Simulation summary

Calculations on alpha-sodium metavanadate (biaxial ε_∥ = +1%, (001) plane) with r²SCANh yield a calculated lowest direct band-gap energy E_dir of 4.416 eV. Experimentally, unstrained NaVO3 (C2/c) has a band gap of 3.1 eV (powder, 295 K, diffuse reflectance).
With HSE06, we obtain for an atomically thin sheet of ScSnSbSe4 (remark: doubtful) an electron affinity of 3.9 eV.
With PBE, we obtain for a sheet of SnSiS2Se2 (on the lattice of SnGeS2Se2) (remark: doubtful) an electron affinity of 5.9 eV.
Calculations on Sr2ZrTiO6 (space group Amm2) with LDA yield a theoretical density of 5.315 g/cc, a ⟨d_NN⟩ of 2.049 Å, a unit-cell parameter a of 7.881 Å, a b of 5.677 Å, a length of lattice vector c of 5.730 Å and an average distance from the Zr site to its 6 nearest neighbors of 2.038 Å.
Calculations on Zn2NCl (space group P3m1) (biaxial ε_∥ = +2%, (0001) plane) with PBEsol0 yield a calculated VBM–CBM gap of 1.7 eV. Measurements on unstrained Zn2NCl (Pna21) find a band gap of 3.21 eV.
Calculations on CoCaCr4O8 (space group F-43m) with PBEsol (remark: not the ground state) yield an atomic volume of 11 Å³/atom.
Calculations on ReMn3Zn4 (space group P4/mmm) with MACE-MPA-0 (machine-learned potential) yield an atomic volume of 14 Å³/atom.
With SevenNet-0 (machine-learned potential), we obtain for Ge6Si5C (space group P3m1) an atomic volume of 20 Å³/atom.
Calculations on LaScTa2O8 (space group Cm) (+1.5% biaxial strain in the (001) plane) with r2SCAN yield a calculated lowest direct band-gap energy E_dir of 4.233 eV.
With PBE+U, we obtain for Mn2SeSO8 (space group Amm2) (biaxial ε_∥ = -1%, (001) plane) a magnetization M of 0.8 μB/atom.
With PBEsol, we obtain for an atomically thin sheet of GeSb2Te4 (GST124) (both in-plane lattice constants changed by +1%) (remark: doubtful) a VBM depth below vacuum of 4.6 eV.
Calculations on Ga2AsSb (space group P3m1) with PBEsol yield a formation enthalpy of -0.2 eV atom⁻¹.
With GFN1-xTB (tight binding), we obtain for Al2AsP (space group P3m1) (biaxial ε_∥ = +1.5%, (10-10) plane) a min. optical phonon freq. at Γ (imag. as negative) of 68.84 cm-1.
Calculations on Sr2MnPtO6 (space group P4/mmm) with PET-OMat-S (machine-learned potential) yield a G_Hill of 55.24 GPa, a modulus of elasticity (Hill average) of 144.6 GPa, an elastic constant C11 of 202.6 GPa, an elastic constant C12 of 121.7 GPa, an elastic constant C13 of 94.51 GPa and an elastic constant C33 of 141.6 GPa.
Calculations on CaAu5 (space group F-43m) with MACE-MPA-0 (machine-learned potential) yield a formation enthalpy of -0.4 eV atom⁻¹.
With PBE, we obtain for HfTi2N3 (space group I4/mmm) ((001) plane strained biaxially by +2.25%, remaining dimensions unchanged) a ⟨d_NN⟩ of 2.116 Å, a minimum distance from Hf to its nearest neighbors of 2.207 Å and a distance from hafnium to the furthest atom in its first coordination sphere of 2.235 Å.
Calculations on ScYAl2O6 (space group Fm-3m) with MACE-MPA-0 (machine-learned potential) yield an atomic volume of 10 Å³/atom.
Calculations on KNa2Cl3 (space group Immm) (uniaxially strained by +2% along [100]) with HSEsol yield a calculated lowest direct band-gap energy E_dir of 6.244 eV.
Calculations on CdZn3Se2Te2 (space group Pm) with SevenNet-0 (machine-learned potential) yield an atomic volume of 28 Å³/atom.
Calculations on beta′-AgZn (space group Pm-3m) with PBE yield a density of states N(E) averaged over approximately E_F ± 0.2 eV of 0.253 states/eV per atom, a Fermi velocity averaged over the Fermi surface of 13.94 10⁵ m/s, a G_Hill of 21.00 GPa, a modulus of elasticity (Hill average) of 58.50 GPa, an elastic constant C11 of 95.79 GPa and an elastic constant C12 of 88.76 GPa. In experiments on it, the C11 is 101.9 GPa (ultrasonic pulse-echo data of Matsuo 1980).
Calculations on AgCrTiS4 (space group P2/m) with PBE yield a magnetization M of 0.4 μB/atom.
With PBEsol, we obtain for HfZr3O8 (space group I-42m) (biaxial ε_∥ = +1.5%, (110) plane) a strain energy of 4.218 meV/atom and an average in-plane stress (tensile positive) of 3.858 GPa.
Calculations on Sc2AlGaSb4 (space group P4/mmm) with PET-MAD-S 1.6 (machine-learned potential) yield a G_Hill of 24.22 GPa, a modulus of elasticity (Hill average) of 64.53 GPa, an elastic constant C11 of 99.95 GPa, an elastic constant C12 of 58.37 GPa, an elastic constant C13 of 31.24 GPa and an elastic constant C33 of 134.5 GPa.
With PBE, we obtain for MnCo3 (space group Pm-3m) (on the lattice of TiCo3) a min. optical phonon freq. at Γ (imag. as negative) of 164.0 cm-1.
With MACE-MPA-0+D3(BJ) (machine-learned potential), we obtain for RbInZr2O6 (space group I-42m) (at 2 GPa) an atomic volume of 14 Å³/atom.
Calculations on TiWGe (space group P-62m) (at p = 12 GPa) with PBE yield a density of states N(E) averaged over approximately E_F ± 0.2 eV of 0.860 states/eV per atom.
With PBEsol, we obtain for AlCu (space group R-3m) a unit-cell parameter a of 2.749 Å, a length of lattice vector c of 12.21 Å, a theoretical density of 5.641 g/cc and a ⟨d_NN⟩ of 2.581 Å. Measurements on AlCu (η, C2/m) find a density of 5.31 g/cm³.
Calculations on 2H-silver nickelate (space group P6_3/mmc) with vdW-DF yield a magnetization M of 0.2 μB/atom.
With PET-OMat-S (machine-learned potential), we obtain for LaGa3 (space group Pm-3m) a bulk modulus B_0 of 60 GPa.
With GW (G₀W₀@PBE), we obtain for zinc-blende germanium carbide (space group F-43m) a calculated lowest direct band-gap energy E_dir of 3.875 eV.
Calculations on WMoPt2 (space group Pm) with r2SCAN yield a unit-cell parameter a of 5.605 Å, a b of 4.488 Å, a length of lattice vector c of 5.607 Å, a theoretical density of 18.13 g/cc, a ⟨d_NN⟩ of 2.740 Å and an angle β between the conventional lattice vectors a and c of 119.5 degrees.
With r2SCAN, we obtain for an atomically thin sheet of BiSb3Te6 an electron affinity of 4.4 eV.